crystal  space group  system  method  remark  result  expt.
tetragonal PbHfN2  P4/nmm  using the PbTiN2 cell parameters  PBEsol  -  calculated smallest direct gap 0.689 eV  -
monoclinic HfMo3Te8  Pm  -  rVV10  -  mean distance d_avg of the 8 nearest atoms from the Hf site 2.950 Å  -
rhombohedral PbCdTe2  R-3m  uniaxial [0001] strain of +2.4%  LDA  -  average DOS within approximately ±0.2 eV of the Fermi level 0.158 states/eV per atom; average vF 5.257 10⁵ m/s; strain-induced change in total energy 2.311 meV per atom; tension-positive uniaxial stress 1.084 GPa  -
MnFePtCo5  Pmmm  -  LDA  -  magnetic moment per atom 1.20 μB per atom  -
monoclinic ZrSn2PtTe8  C2/m  -  PBEsol  -  average volume per atom 30.3 Å³ per atom  -
rock-salt TiN  Fm-3m  -  r2SCAN  -  stiffness matrix element C44 175.2 GPa; VRH Poisson's ratio 0.226; longitudinal sound velocity vl (polycrystalline) 10.18 km/s; speed of sound (shear waves, polycrystal) 6.058 km/s; Debye temperature (elastic) 941.8 K  C44 = 163 GPa (cubic), Poisson's ratio = 0.25, longitudinal speed of sound = 9.4 km/s (Brillouin scattering), transverse speed of sound = 5.72 km/s (Brillouin scattering), Debye temperature = 636 K (B1, calorimetric, computed per mole of metal atoms, not per mole of all atoms, low-temperature specific heat)
orthorhombic SnGeO4  Pmn2_1  +2% (010) biaxial strain  rigid-ion Morse (force field)  -  strain-induced change in total energy 9.860 meV per atom; avg. in-plane stress (+ = tension) 7.262 GPa  -
W2SeTe3  P-3m1  P-3m1 order with 20% unlike pairs  r2SCAN+rVV10  -  calculated Eg 0.55 eV  -
orthorhombic LaMnSi2  Cmcm  -2% (010) biaxial strain  PBEsol  -  magnetic moment per atom 0.47 μB per atom  LaMnSi2 (Cmcm): net moment = 0.45 μB/atom (extrapolated to infinite field, at 4.2 K, by magnetic measurements, on a polycrystal)
orthorhombic Li2Ni2SnO6  Cmce  -  r2SCAN  -  highest spin moment of any atom 0.890 μB  -
Sc3InAl2N6  P4mm  -0.8% biaxial strain in the (001) plane  PBEsol  -  calculated smallest direct gap 0.356 eV  -
wurtzite beryllium monoxide  -  under uniaxial strain of +3% in the [11-20] direction, other dimensions fixed  HSE06@PBE  -  calculated Eg 9.13 eV  unstrained BeO (wurtzite, P63mc): band gap = 10.6 eV
CuPt-type InGaP2  -  uniaxial [0001] strain of +1.5%  PET-OMat-S (machine-learned potential)  without LO-TO splitting  highest phonon wavenumber at q = 0 (without LO–TO splitting) 329 cm-1  unstrained InGaP2 (alloy, F-43m): highest zone-centre phonon = 372 cm⁻¹ (infrared transmission)
rhombohedral InAg3O2  R-3m  pressurized to 7.5 GPa  PET-OMat-S (machine-learned potential)  -  average volume per atom 17.4 Å³ per atom  -
trigonal copper aluminium ditelluride  P3m1  pressurized to 4 GPa  LDA  without LO-TO splitting  highest phonon wavenumber at q = 0 (without LO–TO splitting) 388 cm-1  -
cubic Mg4TeSe3  P-43m  -  PET-OMAD-S (machine-learned potential)  -  bulk modulus 42 GPa  -
antiperovskite tetramanganese nitride  -  -  PBEsol  doubtful  average DOS within approximately ±0.2 eV of the Fermi level 1.003 states/eV per atom; spin polarization ratio near the Fermi energy 57.81 %; highest spin moment of any atom 3.099 μB  ordered moment = 3.85 μB (perovskite type, for Mn, Mn(e) site, antiparallel to Mn(f))
TbEu2Os  Pnma  -  PBE+U  -  average volume per atom 30.9 Å³ per atom  -
cubic PdZn  Pm-3m  using the AuZn cell parameters  LDA  without LO-TO splitting  highest phonon wavenumber at q = 0 (without LO–TO splitting) 151 cm-1  -
cubic SnSiO4  F-43m  -  SevenNet-0 (machine-learned potential)  -  longitudinal sound velocity vl (polycrystalline) 7.232 km/s; speed of sound (shear waves, polycrystal) 3.049 km/s; Debye temperature (elastic) 361.8 K  -
rhombohedral sodium ferrite  R-3m  ferromagnetic (11-20) planes stacked antiferromagnetically  WC  doubtful  average DOS within approximately ±0.4 eV of the Fermi level 0.651 states/eV per atom  -
trigonal Co3Ni4Cu3  P3m1  +1% (0001) biaxial strain  EAM (force field)  -  strain-induced change in total energy 2.324 meV per atom; avg. in-plane stress (+ = tension) 3.194 GPa  -
triclinic SbAsP2  P1  applied [010]–[100] shear of +6.75%  MACE-MPA-0+D3(BJ) (machine-learned potential)  -  strain-induced change in total energy 15.78 meV per atom; shear stress 3.444 GPa  -
monoclinic Sn2Ge5Si  Pm  uniaxial [100] strain of +3%  GFN1-xTB (tight binding)  -  average volume per atom 25.7 Å³ per atom  -
rhombohedral InB6Sb7  R3m  -  RPBE  -  average volume per atom 21.9 Å³ per atom  -
trigonal PbSi4C5  P3m1  -  PBEsol  without LO-TO splitting  highest phonon wavenumber at q = 0 (without LO–TO splitting) 910 cm-1  -
Ti2AlSe4  Fd-3m  at 9 GPa  PBE  doubtful  highest spin moment of any atom 0.216 μB  -
rhombohedral Nb2Mo2O11  R-3m  using the V2Mo2O11 cell parameters  r2SCAN+D3(BJ)-ATM  -  calculated smallest direct gap 2.666 eV  -
YInO3  R32  -  PBEsol  doubtful  directionally averaged hole effective mass (harmonic mean) 1.761 m0  -
monoclinic CoPtNi2Si4  Pm  -  MACE-MPA-0 (machine-learned potential)  -  ΔEf -0.56 eV/atom  -
hexagonal W5Mo2N7  P-6m2  applied [0001]–[11-20] shear of +1.5%  LDA  -  average DOS within approximately ±0.4 eV of the Fermi level 0.518 states/eV per atom  -
tetragonal Zn6S5Se  P-4m2  -  PBEsol  -  Voigt–Reuss–Hill shear modulus 33.58 GPa; aggregate Young's modulus Y (VRH) 87.87 GPa; stiffness matrix element C11 130.5 GPa; stiffness matrix element C12 36.38 GPa; stiffness matrix element C13 62.60 GPa  -